Calculated properties

compound  symmetry  case  theory  remark  result  measured
orthorhombic Ag2Te2O7  #74  (001) biaxial strain, ε = -1.5%  PBEsol  -  strain-induced change in total energy 3.709 meV/atom; direction-averaged in-plane stress σip (positive for tension) -2.921 GPa  -
orthorhombic CO2  #62  -  r2SCAN+D3(BJ)  doubtful  mean atomic volume 14.0 Å3/atom  CO2 (Pa-3): volume = 14.82 Å³/atom (150 K, diffraction)